{"compound": "In2GaP2As", "space_group": "P3m1", "method": "LDA", "Voigt–Reuss–Hill shear modulus [GPa]": 36.76, "Young's modulus (Voigt–Reuss–Hill average) [GPa]": 94.05, "second-order elastic constant C11 [GPa]": 126.0, "second-order elastic constant C12 [GPa]": 46.01, "second-order elastic constant C13 [GPa]": 39.03}
{"compound": "MnP-type PtGe", "space_group": "Pnma", "system": "+1% uniaxial strain along [010]", "method": "PBE", "a [Å]": 5.810, "unit-cell edge length b [Å]": 3.781, "length of lattice vector c [Å]": 6.162, "D_calc [g/cm^3]": 13.14, "mean nearest-neighbour (NN) spacing [Å]": 2.511, "shortest center-to-vertex distance in the Pt coordination polyhedron [Å]": 2.511, "expt.": "PtGe (Pnma): a = 5.719, b = 3.697, c = 6.084 Å (diffraction, on the paper's own axes)"}
{"compound": "Al5As4Sb", "space_group": "R3m", "method": "MACE-MPA-0+D3(BJ) (machine-learned potential)", "compression modulus [GPa]": 83}
{"compound": "Zn2SnO4", "space_group": "Pbam, no. 55", "system": "+1% biaxial strain in the (001) plane, other dimensions held", "method": "r²SCAN", "electron band mass [m_e]": 0.20, "expt.": "unstrained Zn2SnO4 (Fd-3m): electron mass = 0.23 m_e"}
{"compound": "Mn6FeNi7", "space_group": "P4/mmm", "system": "-4.5% biaxial strain in the (001) plane, other dimensions held", "method": "PBE", "net magnetic moment μ [Bohr magnetons per atom]": 2.07}
{"compound": "YSeH", "space_group": "P-6m2", "system": "-1.2% uniaxial strain along [11-20]", "method": "GW (G0W0 from PBE)", "theoretical minimum direct band gap [eV]": 2.924}
{"compound": "Sc4IrPtGa2", "space_group": "R-3m, no. 166", "system": "+1.6% biaxial strain in the (0001) plane", "method": "PBEsol", "cell volume per atom [Å³ per atom]": 17.8}
{"compound": "HfCo6Ge3Si3", "space_group": "P-6m2, no. 187", "system": "-0.75% uniaxial strain along [11-20]", "method": "PBEsol", "DOS within ~0.4 eV of EF [states/eV per atom]": 0.670, "E_strain [meV per atom]": 0.729, "σ_uniaxial (tensile > 0) [GPa]": -2.363}
{"compound": "Sr2HgOsO6", "space_group": "Fm-3m, no. 225", "method": "PBE", "DOS within ~0.2 eV of EF [states/eV per atom]": 0.445, "spin polarisation near the Fermi level [%]": 99.68, "largest on-site spin moment [μB]": 1.271}
{"compound": "Fe2Co5", "space_group": "I4/mmm", "system": "-1% biaxial strain in the (001) plane", "method": "r²SCAN", "remark": "doubtful", "cell volume per atom [Å³ per atom]": 11.0}
{"compound": "MgZnO2", "space_group": "Pmn21, no. 31", "system": "+1% biaxial strain in the (001) plane", "method": "PBEsol", "cell volume per atom [Å³ per atom]": 12.0}
{"compound": "PbSc2ZrO6", "space_group": "R32, no. 155", "method": "PBE", "remark": "doubtful", "electron band mass [m_e]": 0.80}
{"compound": "MgAu2SnS4", "space_group": "I-4, no. 82", "method": "r²SCAN", "theoretical band-gap energy [eV]": 0.16}
{"compound": "wurtzite MnTe", "system": "at 3 GPa", "method": "PET-OMat-S (machine-learned potential)", "enthalpy difference with respect to the zincblende (ZB) structure [meV per atom]": -5.02}
{"compound": "Sr2Zn3As2O2", "space_group": "I4/mmm, no. 139", "method": "SevenNet-0 (machine-learned potential)", "cell volume per atom [Å³ per atom]": 18.3}
{"compound": "C14 HfAl2", "space_group": "P63/mmc, no. 194", "system": "-0.8% biaxial strain in the (0001) plane", "method": "PET-MAD-S 1.6 (machine-learned potential)", "E_strain [meV per atom]": 1.826, "average in-plane stress (tensile positive) [GPa]": -2.184}
{"compound": "Ta2Ga", "space_group": "P63/mmc, no. 194", "method": "AM05", "remark": "doubtful: it includes the strain energy of another functional's geometry", "enthalpy of formation [eV atom⁻¹]": -0.14}
{"compound": "Li2NiMn3O8", "space_group": "R-3m, no. 166", "system": "-0.5% biaxial strain in the (0001) plane", "method": "PBE", "remark": "not the ground state", "cell volume per atom [Å³ per atom]": 9.9}
{"compound": "Ag2IBr", "space_group": "Imm2, no. 44", "method": "PBE+D3", "E − E(P4/nmm ordering) [meV per atom]": -1.351}
{"compound": "RbAu3S2", "space_group": "C2/m, no. 12", "system": "-0.75% uniaxial strain along [010]", "method": "PBE", "electron band mass [m_e]": 0.38}
{"compound": "rock-salt RbF", "space_group": "Fm-3m", "method": "PBE+D4", "theoretical minimum direct band gap [eV]": 5.531, "expt.": "band gap = 10.35 eV (NaCl structure)"}
{"compound": "Hf2FePt3", "space_group": "R-3m", "method": "PBEsol", "DOS within ~0.2 eV of EF [states/eV per atom]": 0.892, "spin polarisation near the Fermi level [%]": -61.69, "largest on-site spin moment [μB]": 2.208}
{"compound": "ScNbN2O", "space_group": "Cmmm, no. 65", "system": "+2% uniaxial strain along [010]", "method": "PBE", "static dielectric constant": 30.2}
{"compound": "BiOBr", "space_group": "Pnma", "system": "+2.25% biaxial strain in the (001) plane, other dimensions held", "method": "PBEsol", "static dielectric constant": 28.5}